| formula | space group | system | functional | remark | formation enthalpy [eV per atom] | measured |
|---|---|---|---|---|---|---|
| manganese monosulfide (MnS) | Fm-3m | - | BLYP | not the ground state | -0.65 | MnS (amorphous): formation enthalpy -213.8 kJ/mol (298 K, pink form) |
| B5P4Sb | Imm2 | - | GGA-PBE | - | -0.19 | - |
| HfSSe | P-3m1 | - | LDA | doubtful: it includes the strain energy of another functional's geometry | -1.50 | - |
| Zr3Mo2VN6 | P3m1 | - | GGA-PBEsol | - | -1.08 | - |
| MnCo2Ge | Fm-3m | - | GGA-PBEsol | - | -0.28 | formation enthalpy -127 kJ/mol (give or take 0.031, at 298 K, by direct synthesis calorimetry) |
| YSi2 | P6/mmm | - | GGA-PBEsol | - | -0.62 | - |
| wurtz-stannite AgCd2GaS4 | - | - | GGA-PBEsol | - | -0.57 | - |
| Nb3IrSi4 | Pm | - | LDA | - | -0.51 | - |
| NbReS4 | P-6m2 | - | rVV10 | - | -0.79 | - |
| CuZnTe2 | Pmc2_1 | - | AM05 | doubtful: it includes the strain energy of another functional's geometry | -0.15 | - |
| Ru2FeSi | Fm-3m | - | GGA-PBE | - | -0.35 | - |
| Ga3PBiSb | P3m1 | - | GGA-PBE | doubtful: it includes the strain energy of another functional's geometry | -0.10 | - |
| Cs2CoP2O7 | P-42_1m | - | PBE+U | - | -2.49 | - |
| Na2Ag2SeTe | P4mm | - | PET-MAD-S 1.6 (machine-learned potential) | - | -0.70 | - |
| W3TaS4Se4 | P3m1 | - | PET-OMAD-S (machine-learned potential) | doubtful: it includes the strain energy of another functional's geometry | -0.79 | - |
| ordered Ga0.75In0.25Sb | P-43m | - | revPBE | - | -0.17 | - |
| Lu2TaNbO8 | P2 | - | LDA | doubtful: it includes the strain energy of another functional's geometry | -3.56 | - |
| LaSi2TaO8 | I-4m2 | - | SevenNet-l3i5 (machine-learned potential) | - | -2.84 | - |
| Y2GaP3 | P-6m2 | - | PET-OMAD-S (machine-learned potential) | - | -0.92 | - |
| TaWSe2S2 | - | freestanding sheet | r²SCAN | - | -0.88 | - |
| InCuNiSn | Pmm2 | - | PET-OMat-S (machine-learned potential) | - | 0.02 | - |
| CaCdLi10 | P6/mmm | - | LDA | - | 0.06 | - |
| ordered Sn0.25Si0.25Ge0.5 | Pmm2 | - | GGA-PBE | - | 0.09 | - |
| Na6S5O | P3 | - | WC | - | -0.97 | - |